When orthorhombic Ca3ZnO4 in #65 (-1.6% axial strain in the [001] direction) is calculated with PBEsol (remark: without LO-TO splitting), the top optical phonon is 519 cm⁻¹.
When monoclinic CaCuBiTe3 in #11 is calculated with PBEsol, the mean distance from the Ca site to its 10 nearest neighbours is 3.303 Å.
We ran r²SCAN on rhombohedral Pb3SnS4 in #166 and found that its volume is 26.1 Å³ per atom.
When LiHfIrPb in F-43m is calculated with vdW-DF-cx, the volume is 17.3 Å³ per atom.
We ran MACE-MPA-0 (machine-learned potential) on ScSnIO6 in P312 and found that its elastic constant C44 is 25.92 GPa, its Poisson's ratio (Hill average) is 0.330, its longitudinal speed of sound in a polycrystal is 4.925 km/s, its transverse speed of sound in a polycrystal is 2.483 km/s and its elastic Debye temperature is 337.2 K.
We ran PBEsol on tetragonal LaAg4Al2 in #139 and found that its lowest optical phonon at the zone centre (negative if imaginary) is 44.89 cm⁻¹, its resistivity from phonons at 300 K (in the basal plane) is 23.12 μΩ cm, its resistivity from phonons at 300 K (along c) is 17.79 μΩ cm, its electron-phonon coupling constant λ is 0.385 and its electrons' mean free path at 300 K is 7.811 nm.
We ran r²SCAN on orthorhombic Sc4Sb3Se in #25 (remark: without LO-TO splitting) and found that its top optical phonon is 289 cm⁻¹.
When monoclinic CdSbI in #11 is calculated with optB88-vdW, the energy of formation is -0.49 eV per atom.
Experimentally, PbO2 (β, P42/mnm) has an optical gap of 1.7 eV. We ran LDA on scrutinyite (PbO2) (remark: doubtful: it relaxed to a cell whose proportions differ from the given one's by over 8%) and found that its calculated band gap is 0.04 eV.
When bcc SF6 is calculated with GLLB-SC, the calculated smallest direct gap is 11.05 eV.
We ran MACE-MPA-0 (machine-learned potential) on rhombohedral PbSi3CGe3 in #160 and found that its lowest optical phonon at the zone centre (negative if imaginary) is 41.89 cm⁻¹.
In experiments on CdS (P63mc), the band gap is 2.4 eV (295 K). We ran HSE06 on rhombohedral CdS in #160 and found that its calculated smallest direct gap is 2.143 eV.
We ran HSE06 on monoclinic AlInGa4P4Sb2 in #5 and found that its volume is 23.9 Å³ per atom.
When monoclinic Ca2ScWO6 in #12 is calculated with r²SCAN, the density of states within about 0.4 eV of the Fermi level is 0.375 states/eV per atom.
We ran ωB97X on ScZrTaO6 in P42nm and found that its calculated smallest direct gap is 10.48 eV.
We ran HSE06 on orthorhombic CrPd2Ni3P3 in #38 and found that its energy of formation is -0.58 eV per atom.
We ran SevenNet-l3i5 (machine-learned potential) on TiIrCoIn in F-43m and found that its lowest optical phonon at the zone centre (negative if imaginary) is 64.74 cm⁻¹.
We ran r2SCAN+D3(BJ) on monoclinic AsFCl2 in #8 (pressure: 1.5 GPa) (remark: doubtful: it relaxed to a cell whose proportions differ from the given one's by over 8%) and found that its lowest optical phonon at the zone centre (negative if imaginary) is 76.31 cm⁻¹.
When tetragonal CoS in #129 is calculated with HISS, the net moment is 0.35 μB per atom.
We ran r²SCAN on orthorhombic CaLaMg4 in #44 (constrained to the CaLaIn4 lattice) and found that its mean distance to the nearest neighbour is 3.060 Å and its mean distance from the Mg site to its first shell of neighbours is 3.169 Å.
When monoclinic B4N3P in #8 is calculated with PBEsol, the longitudinal speed of sound in a polycrystal is 13.89 km/s, the transverse speed of sound in a polycrystal is 8.926 km/s and the elastic Debye temperature is 1510 K.
When tetragonal NbMoSi4 in #123 is calculated with r²SCAN, the density of states within about 0.2 eV of the Fermi level is 0.229 states/eV per atom, the Drude plasma energy (mean over directions) is 3.698 eV, the Drude plasma energy (in the basal plane) is 4.240 eV, the Drude plasma energy (along c) is 2.254 eV, the resistivity times mean free path, ρλ (mean over directions) is 22.48 10⁻¹⁶ Ω m² and the resistivity times mean free path, ρλ (in the basal plane) is 17.31 10⁻¹⁶ Ω m².
When hexagonal Ti3Mo3Ge2Si in #189 (-2% axial strain in the [0001] direction) is calculated with r²SCAN, the lowest optical phonon at the zone centre (negative if imaginary) is 128.3 cm⁻¹.
We ran PBEsol on Cd2HgTe3 in Imm2 (remark: without LO-TO splitting) and found that its top optical phonon is 153 cm⁻¹.
We ran r²SCAN on orthorhombic Ba2PdO4 in #65 and found that its calculated band gap is 0.38 eV.
We ran AM05+U+SOC on GdGa3O6 in R3 and found that its calculated band gap is 2.78 eV.
We ran HSE03 on orthorhombic Hf4Sn2Bi3Sb3 in #42 and found that its calculated band gap is 0.00 eV.
We ran r2SCAN+D3(BJ)-ATM on rhombohedral Cs3AuC4N4 in #161 and found that its mean electronic relative permittivity is 2.570, its long-wavelength refractive index (mean over directions) is 1.603 and its birefringence (extraordinary less ordinary index) is -0.002.
When orthorhombic ZrWB4 in #71 is calculated with r²SCAN, the volume is 9.4 Å³ per atom.
Experimentally, Lu2Si2O7 (C2/m) at ambient pressure has an optical gap of 7.15 eV (10 K, exciton peak in synchrotron VUV luminescence excitation). When monoclinic Lu2Si2O7 in #12 (pressure: 16 GPa) is calculated with HSE06, the calculated smallest direct gap is 6.707 eV.
When Mg2Zn3S5 in R3m is calculated with r²SCAN, the static permittivity is 7.7.
We ran r²SCAN on tetragonal KCsMg2P2 in #99 and found that its lowest optical phonon at the zone centre (negative if imaginary) is 72.12 cm⁻¹, its mean lattice thermal conductivity at 300 K is 3.068 W/(m K), its lattice thermal conductivity across the c axis at 300 K is 4.216 W/(m K), its lattice thermal conductivity along the c axis at 300 K is 0.771 W/(m K) and its mean lattice thermal conductivity at 300 K with a single isotope of each element is 3.096 W/(m K).